Within r2SCAN+D3(BJ), a two-dimensional (2D) nanosheet of ordered W0.5Mo0.5SSe (No. 8) (number of layers: 1) is found to have a cleavage energy of 0.45 J/m².
In2ScY3N6 (No. 47) was studied in r2SCAN, where its calculated widest gap near the Fermi level equals 0.797 eV and its calculated gap between filled and empty levels equals 0.797 eV.
Within SevenNet-0+D3(BJ) (machine-learned potential), the (010) surface of AlH3 (Pnnm) (7.3 Å film) (remark: doubtful: the cells may differ in a second way, such as a distortion that only some of them made, so their differences needn't come from the stated change) is found to have a surface energy of 0.38 J/m².
A neutral missing selenium atom (V_Se) (site 3 of 3) in a sheet of Pt2SnS3Se3 (supercell of 27 atoms) was studied in PBE (remark: doubtful), where its ionization energy equals 5.32 eV.
Within PBE, the (100) surface of FeNiB2 (Pmn21) (9.2 Å film) (remark: doubtful) is found to have a density of states within about 0.2 eV of the Fermi level of 0.491 states/eV per atom.
Within PET-OMat-S (machine-learned potential), the ordered Ni2Ge0.5Si0.5 (010) surface (No. 31) (film 15.0 angstroms in thickness) is found to have a surface energy of 1.85 J/m².
A chlorine substitutional on sulfur (Cl_S) (site 5 of 6) in SnNbHfS6 (No. 156) (1 of 24 replaced) was studied in PBE+D3(BJ) (remark: doubtful: the average over energy may be far from the value at the Fermi level itself, and can even change the other way), where its density of states within about 0.4 eV of the Fermi level equals 0.228 states/eV per atom.
Within GW (G0W0@PBE), Al2Ga4P3Sb3 (No. 8) is found to have a calculated band gap of 0.72 eV.
ordered SnS1.5Te0.25Se0.25 (No. 6) was studied in PBE+D3(BJ), where its formation energy equals -0.44 eV per atom.
L12 Ag3Mg (No. 221) was studied in LDA, where its density of states within about 0.2 eV of the Fermi level equals 0.285 states/eV per atom and its mean Fermi velocity equals 12.28 10⁵ m/s.
The (101) surface of HfO2 (P42/nmc) (11.9 Å film) was studied in r2SCAN, where its electron affinity equals 2.26 eV. Measurements on HfO2 (phase not stated) find an electron affinity of 2.7 eV.
Within RPBE, a neutral missing tungsten atom (V_W) in MoW2Si6 (No. 21) (36-atom cell, chemical potentials of the pure elements) (remark: doubtful: it includes the strain energy of another functional's geometry) is found to have a formation energy of 1.99 eV.
the ordered YSc0.5Ga0.5N2 (11-20) surface (No. 160) (film 6.6 angstroms in thickness) was studied in PBE, where its calculated band gap equals 1.37 eV.
the rock-salt zirconium mononitride (001) surface (film 15.9 angstroms in thickness) was studied in PBEsol, where its surface energy equals 1.62 J/m².
Within SevenNet-0 (machine-learned potential), Ta4Sn3CaO14 (No. 166) is found to have a bulk modulus of 145 GPa.
Within r2SCAN+D3(BJ), the (11-20) surface of LuGaO3 (R3c) (10.8 Å film) (remark: doubtful: it includes the strain energy of another functional's geometry) is found to have a surface energy of 1.59 J/m².
Within MEAM (force field), the rock-salt aluminium nitride (001) surface (film 12.2 angstroms in thickness) is found to have a surface energy of 1.58 J/m².
Within PBEsol, Fe2Mg9Ca (No. 191) is found to have a volume of 20.9 Å³ per atom.
The (001) surface of FeB-type LaSi (Pnma) (11.9 Å film) was studied in PBE+D3(BJ), where its work function equals 3.16 eV.
ordered Ge0.75Si0.25 (No. 160) was studied in PBE, where its lattice constant a equals 4.013 Å and its lattice constant c equals 19.66 Å.
Zn2AsI (No. 156) was studied in PBE (remark: doubtful: it includes the strain energy of another functional's geometry), where its formation energy equals -0.31 eV per atom.
Within PBE, the (10-10) facet of melonite (nickel ditelluride) (film 13.3 angstroms in thickness) is found to have a work function of 4.75 eV. Experimentally, NiTe2 (P-3m1) has a work function of 4.5 eV (single crystal, (0001) face, 300 K, low-energy cutoff in two-photon photoemission).
Within PBE, Al4C2Si (R-3m) is found to have a lattice constant a of 3.554 Å, a lattice constant c of 27.42 Å, a density of 2.657 g/cm³, a mean distance to the nearest neighbour of 2.061 Å and a shortest distance between two atoms of 1.947 Å.
The (11-20) surface of Cd2SeTe (P3m1) (9.1 Å film) was studied in HSE06@PBE, where its calculated band gap equals 2.10 eV.